1. rock-salt CaS in Fm-3m: r2SCAN0 theoretical minimum direct band gap 5.32 eV; vs measured: smallest direct gap 5.34 eV (NaCl type, single crystal, 2 K, direct gap at X point)
2. CsCuZrS3 in Cmcm, on the r2SCAN structure: HSE06 theoretical minimum direct band gap 1.52 eV; vs measured: band gap 1.42 eV (diffuse reflectance)
3. SnGeS3 in P21/c, on the r2SCAN+rVV10 structure: PBE0 theoretical minimum direct band gap 3.01 eV; vs measured: band gap 2.23 eV
4. rock-salt SrSe: LAK theoretical minimum direct band gap 3.46 eV; vs measured: smallest direct gap 4.47 eV (NaCl structure, 2 K, at X)
5. LiGaS2 in Pna21, on the r2SCAN structure: QSGW theoretical minimum direct band gap 5.51 eV; vs measured: optical gap 4.02 eV (at 80 K, from a Tauc plot of absorption, on a single crystal)
6. Na2MnGe2Se6 in I4/mcm, on the r2SCAN+rVV10 structure: HISS theoretical minimum direct band gap 2.79 eV
7. K2AgIn3Se6 in C2/c, on the r2SCAN+rVV10 structure: LC-ωPBE theoretical minimum direct band gap 6.72 eV
8. orthorhombic Ba2SiO4: vdW-DF3-opt2 theoretical minimum direct band gap 4.91 eV